Formula; Space group; System; Theory; Remark; Result; expt.
GaIn2PAs2; I-4m2; -; DFT (PBE); -; formation enthalpy -0.26 eV atom⁻¹; -
cobalt monogermanide; Pm-3m; -; DFT (r2SCAN); -; "density of states N(E) averaged over approximately E_F ± 0.2 eV 0.283 states/eV per atom; Fermi velocity averaged over the Fermi surface 7.726 10⁵ m/s; spin polarization near the Fermi level 27.13 %; maximum spin magnetic moment on a single atom 0.992 μ_B"; -
Mo2SeTe3; -; sheet; DFT (r2SCAN); doubtful; ionization potential 5.28 eV; -
LaAuAl3; I4mm; at 1.5 GPa; PW91; -; density of states N(E) averaged over approximately E_F ± 0.2 eV 0.254 states/eV per atom; -
Sr3ReH7; P63/mmc; -; rVV10; doubtful: it includes the strain energy of another functional's geometry; formation enthalpy -0.45 eV atom⁻¹; -
OsBC; P-6m2; -; DFT-LDA; -; calculated VBM–CBM gap 0.00 eV; -
Zr3Si3N8; R3; -3% biaxial strain in the (0001) plane; DFT (PBE); -; electron effective mass 1.29 m_e; -
Sc2InAl3Mg3O12; Cm; +1.5% biaxial strain in the (001) plane, other dimensions held; DFT (r2SCAN); -; "average distance from each atom to its closest neighbor 1.944 Å; smallest first-neighbour distance of oxygen 1.847 Å; longest O–X distance (X = first-shell neighbor) 2.207 Å"; -
BaAl2HfO6; I-42m; -; DFT (PBE); -; electron effective mass 1.71 m_e; -
CsCl-type LaZn; Pm-3m; -3% biaxial strain in the (111) plane, other dimensions held; DFT-LDA; -; calculated VBM–CBM gap 0.00 eV; unstrained LaZn (B2, Pm-3m): band gap = 0 eV (a metal, no gap)
PdNiAs; P-62m; +3.6% uniaxial strain along [11-20]; optB88-vdW; -; calculated VBM–CBM gap 0.00 eV; -
Fe2PtPd3Ni2; Amm2; +3.6% uniaxial strain along [010]; EAM (force field); -; atomic volume 13.2 Å³/atom; -
ordered Na0.75Li0.25NbO3; C2; -; HSE06@PBE; -; calculated VBM–CBM gap 5.75 eV; -
vacancy-ordered double perovskite rubidium hexabromotellurate; Fm-3m; -; HSE06@PBE; -; calculated VBM–CBM gap 2.69 eV; optical gap = 2.07 eV (powder, UV-visible absorption edge)
Hf2ZrWN4; P3m1; at 5 GPa; DFT (PBEsol); -; atomic volume 11.2 Å³/atom; -
TiVO4; Imm2; -; DFT (r2SCAN); -; "density of states N(E) averaged over approximately E_F ± 0.2 eV 0.191 states/eV per atom; spin polarization near the Fermi level 99.99 %; maximum spin magnetic moment on a single atom 0.830 μ_B"; -
In3Ga2AlSb6; P3m1; -; WC; doubtful: it includes the strain energy of another functional's geometry; formation enthalpy -0.07 eV atom⁻¹; -
ordered Ga0.75Al0.25P0.25As0.75; Amm2; +0.8% uniaxial strain along [010]; DFT (PBE); -; calculated minimum direct energy gap 0.649 eV; -
Zr6C5N; C2/m; -; PET-OMat-S (machine-learned potential); -; formation enthalpy -1.10 eV atom⁻¹; -
Mn2FeCuSb2; R3m; -; PET-OMat-S (machine-learned potential); -; "arithmetic mean of the Voigt and Reuss shear moduli 40.00 GPa; modulus of elasticity (Hill average) 104.5 GPa; stiffness matrix element C11 145.3 GPa; stiffness matrix element C12 67.54 GPa; stiffness matrix element C13 59.64 GPa; stiffness matrix element C33 145.2 GPa"; -
Fe6ZnGa; P2/m; -; DFT (PBE); -; atomic volume 12.2 Å³/atom; -
Sc6InN7; C2/m; -; MACE-MPA-0 (machine-learned potential); -; bulk modulus B 186 GPa; -
LaYAl2O6; R32; -1.2% uniaxial strain along [0001]; DFT (PBEsol); -; atomic volume 10.4 Å³/atom; -
InAlO3; P63/mmc; +0.75% biaxial strain in the (0001) plane; DFT (r2SCAN); -; perpendicular strain ε_⊥ along the (0001) normal -0.654 %; -
cubic cesium zirconium iodide; -; +0.8% biaxial strain in the (001) plane; DFT-LDA; -; atomic volume 40.2 Å³/atom; -
FeRhGe; P-62m; +2.25% shear strain between [11-20] and [1-100]; DFT (PBEsol); -; magnetic moment per atom 0.95 μB/atom; -
B4N3P; Cm; -0.75% biaxial strain in the (001) plane; GFN1-xTB (tight binding); -; "hole eff. mass (directional harmonic avg.) 0.540 m_e; ΔE vs. the undeformed cell 1.758 meV/atom; avg. in-plane stress (+ = tension) -5.082 GPa"; -
vanadium(III) oxide chloride; Pmmn; +0.75% biaxial strain in the (001) plane; r²SCAN+D3(BJ); -; wavenumber of the lowest-lying optical phonon at the Brillouin zone centre (negative if imaginary) -607.4 cm⁻¹; -
Pt7NiGeSi7; Pm; +1.2% uniaxial strain along [010]; DFT (PBE); -; "longest Si–X distance (X = first-shell neighbor) 2.951 Å; mean transverse strain ε_trans -0.427 %"; -
Na2MgF4; I4/mmm; -; PET-MAD-S 1.6 (machine-learned potential); -; formation enthalpy -3.32 eV atom⁻¹; -
B2PN; -; 2D sheet, +1.5% biaxial strain in its plane; AM05; -; ionization potential 5.09 eV; -
InZn3; Pmm2; on the lattice of CdZn3; DFT (PBE); -; "average distance from each atom to its closest neighbor 2.740 Å; mean In-site bond distance (CN = 12) 2.962 Å"; -